Computed values

Calculations on B4N3P (P-6m2, #187) with rev-vdW-DF2 yield a computed energy band gap of 0.21 eV. With DFT (PBE), we obtain for Al5Ta3 (Pmmm, #47) (+2.4% biaxial strain in the (010) plane) a computed energy band gap of 0.00 eV. With PBE+D3, we obtain for Al2As3GaIn3P3 (Cm, #8) (-3% uniaxial strain along [001], other dimensions held) a computed energy band gap of 1.18 eV. With HSE06@PBE, we obtain for GeO6Si2 (C222, #21) a computed energy band gap of 6.57 eV. With mBJ, we obtain for ordered CuGaS1.5Se0.5 (C2, #5) a computed energy band gap of 1.36 eV. In experiments on CuGaS1.5Se0.5 (alloy, I-42d), the band gap is 2.29 eV (experimental value quoted from Samanta). Calculations on AlAs4Ga5P2 (R3, #146) (at 2 GPa) with DFT (PBEsol) yield a computed energy band gap of 0.92 eV. Calculations on ordered AlSe0.75S0.25 (P3m1, #156) (+1.6% biaxial strain in the (0001) plane) with PBE+D3(BJ) yield a computed energy band gap of 1.13 eV. Calculations on InGa3Al2N6 (Cm) (+2% uniaxial strain along [010]) with DFT (PBE) yield a computed energy band gap of 1.67 eV. Calculations on orthorhombic BCr (-2% uniaxial strain along [010]) with DFT (r2SCAN) yield a computed energy band gap of 0.00 eV. Experimentally, unstrained BCr (orthorhombic, Bf type, Cmcm) has a band gap of 0 eV (metallic, no gap). Calculations on CeGa2Pd2 (P4/nmm, #129) (+1.5% biaxial strain in the (110) plane) with DFT (r2SCAN) yield a computed energy band gap of 0.00 eV. Calculations on HfO2 (C2/m, #12) with DFT (r2SCAN) yield a computed energy band gap of 5.50 eV. As measured, HfO2 (monoclinic, P21/c) has a band gap of 5.31 eV (powder, 300 K, diffuse reflectance). With DFT (PBE), we obtain for Al2N3Y (Cm, #8) a computed energy band gap of 2.14 eV. Calculations on rock salt CTi with PBE+SOC yield a computed energy band gap of 0.00 eV. With DFT (PBE), we obtain for ordered Cd0.5Zn0.5S (P-4m2, #115) a computed energy band gap of 1.51 eV. With PBE0@PBE, we obtain for HfN8Si5 (I-4, #82) a computed energy band gap of 5.50 eV. With PBE0@PBE, we obtain for O2Sn (C2, #5) a computed energy band gap of 4.72 eV. When O2Sn (P42/mnm) is measured, the band gap is 3.5 eV (approximate). With optB86b-vdW, we obtain for GeO6Pb2Zr (Amm2, #38) a computed energy band gap of 2.51 eV. Calculations on ordered Cd0.5Hg0.5S0.5Se0.5 (P3m1, #156) with LAK yield a computed energy band gap of 0.35 eV. Calculations on ordered Si0.5Ge0.125Sn0.375 (P2, #3) (+2.25% shear strain between [001] and [010]) with DFT (PBEsol) yield a computed energy band gap of 0.00 eV. Calculations on C4NbTa2Ti (Cm, #8) with DFT (PBEsol) yield a computed energy band gap of 0.00 eV. With DFT (PBE), we obtain for Hf4CoCu (C2/m) (-1.5% uniaxial strain along [010]) a computed energy band gap of 0.00 eV. Calculations on BaCaHf2O6 (P4/mmm) (on the lattice of BaSrHf2O6) with DFT (r2SCAN) yield a computed energy band gap of 4.12 eV. With r2SCAN+rVV10, we obtain for ordered Cd0.5Zn0.5SnO2 (Imm2, #44) (at 3 GPa) a computed energy band gap of 0.68 eV. Calculations on ordered Ga0.5Sc0.5N (R3m, #160) (on the lattice of GaAlN2) with WC yield a computed energy band gap of 3.06 eV. Calculations on ordered MgS0.5Se0.5 (P-4m2, #115) (+1% uniaxial strain along [110]) with GW (G0W0 from PBE) yield a computed energy band gap of 4.34 eV. Calculations on 2H-AgGaO2 (-1.2% biaxial strain in the (0001) plane) with HSE06@PBE yield a computed energy band gap of 1.78 eV. In experiments on unstrained AgGaO2 (R-3m), the optical gap is 2.38 eV (optical onset). With HSE06@PBE, we obtain for CdLu2Se4 (Fd-3m, #227) (+1% biaxial strain in the (110) plane) a computed energy band gap of 1.42 eV. With PBE0@PBE, we obtain for CdF3HMg (Cmcm, #63) (at 6 GPa) a computed energy band gap of 7.00 eV. With TPSS, we obtain for CaCo2PAs (I4mm) a computed energy band gap of 0.00 eV. With DFT (PBE), we obtain for AgInSeTe (I2_12_12_1, #24) a computed energy band gap of 0.00 eV. With DFT (PBEsol), we obtain for Ag4Li2PbZn (R-3m, #166) (-3.6% biaxial strain in the (0001) plane) a computed energy band gap of 0.00 eV. With GW (G0W0 from PBEsol), we obtain for rutile O2Ti (+1% biaxial strain in the (001) plane) a computed energy band gap of 3.22 eV. Experimentally, unstrained O2Ti (rutile, P42/mnm) has a band gap of 2.9 eV (indirect).